Simulation summary

crystal & space group & case & theory & remark & highest zone-center phonon [cm⁻¹] & measured \\
\hline
NbTaMo2 & P4/mmm & - & DFT-PBEsol & without LO-TO splitting & 262 & - \\
wurtzite zinc(II) sulfide & - & ε$_{biax}$ = -1.5% in the (0001) plane & DFT-PBE & without LO-TO splitting & 327 & unstrained ZnS (F-43m): highest zone-centre phonon = 277 cm⁻¹ (Raman scattering at room temperature) \\
zirconium trisulphide & P2$_1$/m & ε$_{biax}$ = -1% in the (001) plane & rVV10 & without LO-TO splitting & 498 & unstrained ZrS3 (P21/m): highest zone-centre phonon = 530 cm⁻¹ (Raman) \\
Cu$_2$GaInO$_4$ & P$\bar{6}$m2 & - & SevenNet-l3i5+D3(BJ) (machine-learned potential) & without LO-TO splitting & 711 & - \\
yttrium monoaluminate & R$\bar{3}$c & ε$_{biax}$ = +0.5% in the (0001) plane & DFT-PBEsol & without LO-TO splitting & 754 & - \\
AsIn$_6$P$_5$ & C222 & ε$_{biax}$ = -1.6% in the (001) plane & DFT-r2SCAN & without LO-TO splitting & 339 & - \\
tetragonal lead titanium oxide & P4mm & (100) plane strained biaxially by +1.5%, remaining dimensions unchanged & DFT-PBEsol & without LO-TO splitting & 681 & unstrained PbTiO3 (tetragonal perovskite, P4mm): highest zone-centre phonon = 626.8 cm⁻¹ (ceramic, 300 K, unpolarised Raman) \\
FeCoPt2 & I-4m2 & - & EAM (force field) & without LO-TO splitting & 230 & - \\
Ge$_2$HfO$_6$Sn & P4/mmm & - & MACE-MPA-0 (machine-learned potential) & without LO-TO splitting & 805 & - \\
beta-tin(IV) nitride & P6$_3$/m & - & PET-OMat-S (machine-learned potential) & without LO-TO splitting & 734 & - \\
O$_8$Ru$_3$Ti & C2/m & - & MACE-MPA-0 (machine-learned potential) & without LO-TO splitting & 635 & - \\
Ca$_5$OSe$_4$ & I4/mmm & - & SevenNet-l3i5 (machine-learned potential) & without LO-TO splitting & 383 & - \\
rutile nickel difluoride & - & - & PET-OMat-S (machine-learned potential) & not the ground state; without LO-TO splitting & 507 & - \\
ordered Ge$_{0.75}$Si$_{0.25}$ & C2/m & - & PET-OMat-S (machine-learned potential) & without LO-TO splitting & 437 & - \\
rocksalt lead(II) telluride & Fm$\bar{3}$m & under uniaxial strain of +1% in the [001] direction & DFT-PBE & without LO-TO splitting & 27 & unstrained PbTe (rock salt, Fm-3m): highest zone-centre phonon = 18 cm⁻¹ (5 K, optical spectroscopy) \\
Al2AsSb & R3m & +1.6% biaxial strain in the (0001) plane & PET-OMat-S+D3(BJ) (machine-learned potential) & without LO-TO splitting & 358 & - \\